Computed values

Calculations on Mg3NBi [Pm-3m] with PBEsol yield a formation energy per atom of -0.57 eV/atom.
With r²SCAN, we obtain for ordered MgS₀.₂₅Se₀.₅Te₀.₂₅ [P4̄m2] ([110] axis strained uniaxially by +1.6%) an avg. transverse strain ε_T of -0.639 %.
With r2SCAN+D3(BJ), we obtain for zirconium diselenide (ZrSe₂) [R3̄m] ((0001) plane strained biaxially by +1.5%, remaining dimensions unchanged) a calculated E_g (direct) of 1.389 eV. Experimentally, unstrained ZrSe2 (P-3m1) has a smallest direct gap of 1.61 eV.
Calculations on ordered BaZr₀.₅Hf₀.₅O₃ [P4/mmm] with PBEsol (remark: without LO-TO splitting) yield a highest phonon wavenumber at q = 0 (without LO–TO splitting) of 729 cm⁻¹.
Calculations on Ni₂Sc₂Si [Immm] with PBEsol yield a near-Fermi-level density of states (DOS, window half-width ≈ 0.2 eV) of 0.801 states/eV per atom.
With PET-OMAD-S (machine-learned potential), we obtain for Mg2AgGaTe4 [I-42m] (remark: without LO-TO splitting) a highest phonon wavenumber at q = 0 (without LO–TO splitting) of 257 cm⁻¹.
Calculations on Re₃S₆Te₂W [P3m1] with PBEsol (remark: doubtful: it includes the strain energy of another functional's geometry) yield a formation energy per atom of -0.30 eV/atom.
Calculations on ordered Sn₀.₆Ge₀.₂Si₀.₂ [R3m] with GFN1-xTB (tight binding) yield an elastic constant C44 of 19.66 GPa, a VRH Poisson's ratio of 0.368, an empirical Vickers hardness estimate of 2.798 GPa, a longitudinal sound velocity v_l (polycrystalline) of 4.117 km s⁻¹, a polycrystalline shear wave velocity of 1.884 km s⁻¹ and a Debye temperature Θ_D from the average sound velocity of 205.6 K.
With PBEsol, we obtain for Ag₂S₂Se₂SiZn [C2] a conduction-band effective mass of 0.14 m_0.
With r²SCAN, we obtain for WTaNbMo3 [Cmm2] a formation energy per atom of -0.07 eV/atom.
Calculations on TlHSe [P-1] with LDA (remark: doubtful: it relaxed to a cell whose proportions differ from the given one's by over 8%) yield a hole conductivity effective mass (directional harmonic mean) of 0.861 m_0, a Hill shear modulus of 10.76 GPa, a VRH Young's modulus of 26.54 GPa and a VRH Poisson's ratio of 0.233.
With PBEsol, we obtain for Pb2CdSnTe4 [R3m] (+2% uniaxial strain along [0001]) a wavenumber of the lowest-lying optical phonon at the Brillouin zone centre (negative if imaginary) of 41.84 cm⁻¹.
Calculations on AlGa₂In₃Sb₆ [P4̄m2] with PET-OMat-S (machine-learned potential) (remark: without LO-TO splitting) yield a highest phonon wavenumber at q = 0 (without LO–TO splitting) of 301 cm⁻¹.
Calculations on AuCa₂Co₃ [R3̄m] ((101̄0) plane strained biaxially by +1%) with CHGNet 0.3.0 (machine-learned potential) yield a strain energy per atom of 1.389 meV atom⁻¹ and a ⟨σ_∥⟩ (tension positive) of 1.228 GPa.
With PBEsol, we obtain for Ga₂Mg₃O₆ [R3m] ((0001) plane strained biaxially by -2.4%) a strain energy per atom of 12.65 meV atom⁻¹ and a ⟨σ_∥⟩ (tension positive) of -7.922 GPa.
Calculations on TiMn2O6 [P-31m] with mTASK (remark: not the ground state) yield a net magnetic moment μ of 0.67 μB per atom.
Calculations on Au₃MgMnSn [R3m] with HSE06 (remark: not the ground state; doubtful: the cell and its end members may not have kept one structure) yield an enthalpy of mixing ΔH_mix from the F4̄3m end members MgMn₄Sn and MgAu₄Sn of -489.8 meV atom⁻¹.
With PBEsol+DMFT, we obtain for I₆NiSr₂ [C2/m] a calculated E_gap of 3.65 eV.
Calculations on FeLa₃Sb [P4mm] with PBEsol yield a V/N of 27.4 A^3/atom.
Calculations on Pb₃Se₂Sn₂Te₃ [R3m] ([11̄00] axis strained uniaxially by -1.6%) with r²SCAN (remark: without LO-TO splitting) yield a highest phonon wavenumber at q = 0 (without LO–TO splitting) of 143 cm⁻¹.
With r²SCAN, we obtain for ordered Hg₀.₆Zn₀.₄Te [Imm2] an a of 4.503 Å, a unit cell dimension b of 22.53 Å, a c lattice constant of 6.409 Å, a density of 7.000 g/cm^3 and a mean nearest-neighbour (NN) spacing of 2.710 Å.
With PBEsol, we obtain for GaLaNi₂ [R3̄m] a bulk modulus of 93 GPa.
With PBEsol, we obtain for Cs3Cl2Br [P-3m1] a wavenumber of the lowest-lying optical phonon at the Brillouin zone centre (negative if imaginary) of 39.93 cm⁻¹.
Calculations on AuFrS [Cmcm] with r2SCAN+D3(BJ) yield a V/N of 34.5 A^3/atom.
With PBEsol, we obtain for InNbTa₂ [P4/mmm] a V/N of 18.4 A^3/atom.
With SCAN, we obtain for ZrFeRhGa [F-43m] (at 6 GPa) a V/N of 14.1 A^3/atom.
With r2SCAN+SOC, we obtain for HfV₃ [Fm3̄m] a formation energy per atom of 0.19 eV/atom.
Calculations on Cd₃Se₂Te [Imm2] with PBEsol (remark: without LO-TO splitting) yield a highest phonon wavenumber at q = 0 (without LO–TO splitting) of 186 cm⁻¹.
With vdW-DF-cx, we obtain for A15 Mo3Al [Pm-3n] a V/N of 14.9 A^3/atom.
Calculations on tetragonal zircon BiVO4 [I41/amd] with PBEsol yield a calculated E_gap of 2.50 eV.
With HSE12s+SOC, we obtain for As₂BaCu₄ [Cmmm] ((100) plane strained biaxially by +1.2%) a near-Fermi-level density of states (DOS, window half-width ≈ 0.2 eV) of 0.274 states/eV per atom and a ⟨σ_∥⟩ (tension positive) of 1.500 GPa.
Calculations on Ga2B4As3Sb3 [P3m1] (+2% biaxial strain in the (0001) plane) with PBEsol yield a strain energy per atom of 9.806 meV atom⁻¹ and a ⟨σ_∥⟩ (tension positive) of 4.042 GPa.